| Compound | Symmetry | System | Method | Remark | Result | expt. |
|---|---|---|---|---|---|---|
| Mg6SeS2Te3 | #157 | - | DFT-PBEsol | - | static permittivity 7.9 | - |
| magnesium sulfide (MgS) | #216 | - | DFT-r2SCAN | - | bulk modulus 61 GPa | MgS (Fm-3m): bulk modulus 78.9 GPa (powder, high-pressure equation of state) |
| ilmenite-type CaSnO3 | - | Sc substituting for Sn (Sc_Sn), 12.5% Sc doping | DFT-PBEsol | - | net spin moment of the cell 1 μB; largest spin moment on one atom 0.132 μB | - |
| Ti | P6/mmm | - | LAK | - | density of states within about 0.4 eV of the Fermi level 1.004 states/eV per atom | - |
| intermetallic Pd4Au5 | - | slab model of the (100) surface, slab thickness ca. 8 Å, Miller indices {110} referred to the underlying cubic lattice | DFT-HSE06 | - | density of states within about 0.2 eV of the Fermi level 0.389 states/eV per atom | - |
| barium platinum phosphide (Ba4PtP) | - | slab model of the (001) surface, ≈10-Å-thick layer with the outermost Pt substituted by Pd, indices in the ordered crystal's lattice basis | DFT-PBEsol | - | density of states within about 0.2 eV of the Fermi level 0.945 states/eV per atom | - |
| intermetallic Ag2Cu7 | #12 | - | MACE-MPA-0 (machine-learned potential) | - | volume 13.4 Å³/atom | - |
| GaAl4PAs4(100) | #44 | t_film = 8.0 Å | DFT-PBEsol | - | surface energy 0.81 J/m2 | - |
| indium gallium aluminum nitride (InGaAlN3) | #9 | Cd substituting for In (Cd_In), sublattice concentration 1/6 | DFT-PBEsol | doubtful: the moment doesn't fit the electron count, so bands are partly filled on this k-mesh | calculated widest gap near the Fermi level 1.592 eV; calculated gap between filled and empty levels 0.000 eV | - |
| intermetallic Ta2W | - | slab model of the (001) surface, around 10 angstroms thick, outermost tantalum swapped out for niobium | DFT-PBEsol | - | density of states within about 0.2 eV of the Fermi level 1.139 states/eV per atom | - |
| cinnabar (HgS) | P3221 | Cd substituting for Hg, 8.33% Cd | HSE06+D3 | - | calculated widest gap near the Fermi level 2.267 eV; calculated gap between filled and empty levels 2.267 eV | undoped HgS (hexagonal, P3121): band gap 2.0 eV (300 K) |
| RhAs | Pnma | (100) surface, 5.6 Å film | DFT-HSE06 | - | calculated band gap 0.00 eV | bulk RhAs (B31, Pnma): band gap 0 eV (a metal, no gap) |
| copper hafnium sulfide (Cu2HfS3) | #11 | - | DFT-PBEsol | - | hole mass (harmonic mean over directions) 0.463 m_e; shear modulus (Hill average) 28.64 GPa; Young's modulus (Hill average) 73.92 GPa; Poisson's ratio (Hill average) 0.291; longitudinal speed of sound in a polycrystal 3.996 km/s | - |
| barium molybdenum tungsten selenide (Ba2MoW5Se6) | #6 | - | DFT-PBEsol | doubtful | density of states within about 0.4 eV of the Fermi level 0.382 states/eV per atom | - |
| intermetallic NbPt7 | #12 | neutral missing Pt atom (v_Pt) (next to 1 Nb and 11 Pt), supercell of 32 atoms | DFT-r2SCAN | - | mean outward shift of the defect site's first shell of neighbours -0.043 Å; largest shift of a host atom 0.062 Å | - |
| CoTi2Si2 | P4/mbm | - | PET-OMat-S (machine-learned potential) | - | shear modulus (Hill average) 103.4 GPa; Young's modulus (Hill average) 256.1 GPa; elastic constant C11 275.4 GPa; elastic constant C12 123.3 GPa; elastic constant C13 108.3 GPa; elastic constant C33 243.6 GPa | - |
| CsHgBrICl | #11 | - | DFT (LDA) | doubtful: it includes the strain energy of another functional's geometry | energy of formation -1.25 eV/atom | - |
| intermetallic CoNiCu3 | #8 | - | N12 | - | net moment 0.29 μB/atom | - |
| titanium copper germanide (TiCu2Ge) | #123 | - | PBEsol+DMFT | - | largest lasting moment of a d shell in the paramagnet 0.190 μB; largest instantaneous moment of a d shell 1.656 μB | - |
| tantalum titanium carbide (TaTi2C3) | #164 | N substituting for C (N_C) (next to 3 Ta and 3 Ti), sublattice concentration 1/12 | DFT-r2SCAN | - | substitution energy -1.39 eV | - |
| Y2Mo2O7 | Fd-3m | Br substituting for O (next to 4 Y), 1 in 28 | DFT-HSE06 | - | net spin moment of the cell 17 μB; largest spin moment on one atom 1.529 μB | - |
| PtPdSi | Amm2 | - | DFT-r2SCAN | - | volume 14.3 Å³/atom | - |
| MoSeTe | #58 | - | DFT (LDA) | - | hole mass (harmonic mean over directions) 1.292 m_e | - |
| pyrite-type SiN2 | - | vanadium substituting for Si, sublattice concentration 1/16 | r2SCAN+rVV10 | - | calculated widest gap near the Fermi level 2.297 eV | - |
| intermetallic CaZnGa3(100) | #119 | t_film = 4.2 Å | HSE12 | doubtful | density of states within about 0.2 eV of the Fermi level 0.254 states/eV per atom | - |
| intermetallic Pd8AgZn2 | - | slab model of the (010) surface, ≈10-Å-thick layer with the outermost Pd substituted by Au, indices in the ordered crystal's lattice basis | DFT-PBEsol | - | calculated band gap 0.00 eV | - |
| niobium selenide (NbSe2) | #194 | Ru substituting for Nb (Ru_Nb) (site 2 of 2), sublattice concentration 1/16 | rev-vdW-DF2 | doubtful: it includes the strain energy of another functional's geometry | substitution energy 1.10 eV | - |
| hafnium sulfide (HfS2) | #227 | (001) face, t_film = 5.1 Å | r2SCAN+D3(BJ) | - | ionization energy 6.20 eV | - |
| α-As2Te3 | - | Cr substituting for Te (Cr_Te) (site 3 of 3), sublattice concentration 1/18 | SCAN+rVV10 | doubtful: the moment doesn't fit the electron count, so bands are partly filled on this k-mesh | net spin moment of the cell 2.953 μB; largest spin moment on one atom 3.481 μB | - |
| platinum sulfide (PtS) | #84 | Mg substituting for Pt (Mg_Pt) (site 3 of 3), sublattice concentration 1/16 | DFT-PBEsol | - | substitution energy -1.50 eV | - |
| Y3CBi | P63/mmc | (10-10) surface, 17.5 Å film | DFT-HSE06 | - | work function 3.44 eV | - |
| Pt3TeS2Se3 | #156 | neutral missing Se atom (v_Se) (site 1 of 3), supercell of 36 atoms | rVV10 | - | density of states within about 0.4 eV of the Fermi level 0.318 states/eV per atom | - |